DFT results

| Compound | Case | Theory | Pourbaix decomposition energy at pH 7 and 1.76 V [eV atom⁻¹] | Proportion of atoms other than O and H forming aqueous or gaseous species at 1.76 V and pH 7 [%] | Volume ratio of oxygen-containing solid products to the parent phase at pH 7 and 1.76 V |
|---|---|---|---|---|---|
| perovskite gadolinium orthogallate | pH: 7 | a Pourbaix diagram (r2SCAN, with tabulated energies of ions and oxides) | 0.10 | 50 | 0.5 |